{"compound": "tetragonal CdNbPt₂", "space_group": "No. 123", "method": "optB88-vdW", "softest optical mode frequency at q = 0 (negative if unstable) [cm⁻¹]": 83.71}
{"compound": "hexagonal CaPd₂Ga₃", "space_group": "No. 191", "method": "r2SCAN", "N(E) within ~0.2 eV of EF [states/eV per atom]": 0.450}
{"compound": "rhombohedral Sc₂GeS", "space_group": "No. 166", "method": "r2SCAN+SOC", "N(E) within ~0.2 eV of EF [states/eV per atom]": 0.222, "Fermi-surface average of vF [10⁵ m/s]": 5.141}
{"compound": "tetragonal CuRhPt₂Al₄", "space_group": "No. 99", "method": "PET-OMat-S (machine-learned potential)", "bulk modulus B [GPa]": 163}
{"compound": "rhombohedral ZnRhF₆", "space_group": "No. 148", "method": "mBEEF", "max. atomic spin moment ms [μB]": 0.741}
{"compound": "Mg2AgAlSe4", "space_group": "I-42m", "method": "r2SCAN", "a-axis lattice constant [Å]": 5.995, "cell length c [Å]": 11.34, "crystal density [g/cm³]": 4.071, "mean nearest-neighbour distance [Å]": 2.473, "distance from aluminum to the closest atom in its first coordination shell [Å]": 2.393, "maximum distance from Al to its first-shell neighbors [Å]": 2.393}
{"compound": "triclinic Re₂As₃P₅", "space_group": "No. 1", "method": "PBEsol", "softest optical mode frequency at q = 0 (negative if unstable) [cm⁻¹]": 106.8}
{"compound": "tetragonal KCdF₂Br", "space_group": "No. 123", "method": "LDA", "volume per atom [Å^3/atom]": 20.9}
{"compound": "ZnAsS3", "space_group": "C2/m", "system": "+1.5% biaxial strain in the (001) plane", "method": "r2SCAN+D3(BJ)", "volume per atom [Å^3/atom]": 21.1}
{"compound": "hexagonal LaAg₅", "space_group": "No. 191", "method": "HSE06", "N(E) within ~0.2 eV of EF [states/eV per atom]": 0.523, "VRH shear modulus G [GPa]": 24.26, "modulus of elasticity (Hill average) [GPa]": 65.56, "elastic stiffness c11 [GPa]": 103.2, "elastic stiffness c12 [GPa]": 54.43, "elastic stiffness c13 [GPa]": 56.58}
{"compound": "tetragonal Na₂TlPSe₄", "space_group": "No. 121", "system": "at 6 GPa", "method": "PBEsol", "remark": "without LO-TO splitting", "ω_max(Γ) [cm⁻¹]": 426}
{"compound": "monoclinic Na₄AuIBrCl", "space_group": "No. 10", "method": "PBEsol", "static dielectric constant": 7.7}
{"compound": "cubic MgNiCuZn", "space_group": "No. 216", "system": "at 2.5 GPa", "method": "HSE06", "volume per atom [Å^3/atom]": 13.1}
{"compound": "cubic Mg₂Cu₆B", "space_group": "No. 225", "method": "HSE06", "softest optical mode frequency at q = 0 (negative if unstable) [cm⁻¹]": 85.76}
{"compound": "monoclinic Na₂MoO₂S₂", "space_group": "No. 15", "method": "r2SCAN", "softest optical mode frequency at q = 0 (negative if unstable) [cm⁻¹]": 42.55}
{"compound": "KHI2", "space_group": "I4/mcm", "method": "PBEsol+D3(BJ)", "softest optical mode frequency at q = 0 (negative if unstable) [cm⁻¹]": 27.28}
{"compound": "orthorhombic InAlPAs", "space_group": "No. 25", "system": "+0.75% uniaxial strain along [001]", "method": "PET-MAD-S 1.6 (machine-learned potential)", "volume per atom [Å^3/atom]": 24.3}
{"compound": "Mo2AsP", "space_group": "Pmc21", "method": "PBEsol", "volume per atom [Å^3/atom]": 15.0}
{"compound": "Si-III", "system": "+2.4% uniaxial strain along [111], other dimensions held", "method": "rSCAN", "calculated bandgap [eV]": 0.00, "measured": "unstrained Si (Ia-3): band gap = 0.03 eV (far-infrared transmission)"}
{"compound": "rhombohedral K₅CuSbAs", "space_group": "No. 160", "method": "PET-MAD-S 1.6 (machine-learned potential)", "softest optical mode frequency at q = 0 (negative if unstable) [cm⁻¹]": 50.10}
{"compound": "tetragonal Al₂CO", "space_group": "No. 115", "system": "+1% biaxial strain in the (001) plane", "method": "TM", "volume per atom [Å^3/atom]": 11.1}
{"compound": "cubic CaSrGe", "space_group": "No. 216", "method": "HSE06", "calculated Eg^dir [eV]": 0.925, "harmonic mean of the directional hole effective masses [m_0]": 0.570}
{"compound": "tetragonal La₂NiP₂", "space_group": "No. 139", "system": "+3% biaxial strain in the (100) plane", "method": "HSE06", "volume per atom [Å^3/atom]": 26.0}
{"compound": "rhombohedral SrBi₂HfO₆", "space_group": "No. 146", "system": "at 4 GPa", "method": "PBEsol", "softest optical mode frequency at q = 0 (negative if unstable) [cm⁻¹]": 88.60, "direction-averaged optical dielectric constant": 5.765, "orientationally averaged refractive index in the long-wavelength limit": 2.401, "double refraction (ne − no)": -0.092}
{"compound": "monoclinic Cu₃AgIn", "space_group": "No. 8", "system": "at 10 GPa", "method": "PBEsol", "remark": "without LO-TO splitting", "ω_max(Γ) [cm⁻¹]": 232}
{"compound": "rhombohedral In₇P₄Sb₃", "space_group": "No. 160", "method": "MVS", "calculated Eg^dir [eV]": 0.350}
{"compound": "orthorhombic Mo₂IrNi", "space_group": "No. 65", "method": "PBEsol", "remark": "without LO-TO splitting", "ω_max(Γ) [cm⁻¹]": 233}
{"compound": "MoPt2Se4Te2", "space_group": "P-3m1", "method": "r2SCAN+rVV10", "remark": "without LO-TO splitting", "ω_max(Γ) [cm⁻¹]": 208}
{"compound": "rhombohedral Mg₂NiCu₃", "space_group": "No. 166", "method": "revTPSS", "calculated bandgap [eV]": 0.00}
{"compound": "orthorhombic MoPt₅", "space_group": "No. 65", "method": "PBEsol", "N(E) within ~0.2 eV of EF [states/eV per atom]": 1.092, "VRH shear modulus G [GPa]": 105.3, "modulus of elasticity (Hill average) [GPa]": 281.8, "Poisson's ratio (Voigt–Reuss–Hill average)": 0.338, "isotropic aggregate VP [km s⁻¹]": 4.663, "speed of sound (shear waves, polycrystal) [km s⁻¹]": 2.309}
{"compound": "Zr2Ru3In", "space_group": "P4/mmm", "method": "HISS+SOC", "calculated bandgap [eV]": 0.00}
{"compound": "rhombohedral Ca₂LaNbO₆", "space_group": "No. 146", "system": "at 4 GPa", "method": "r2SCAN", "remark": "without LO-TO splitting", "ω_max(Γ) [cm⁻¹]": 740}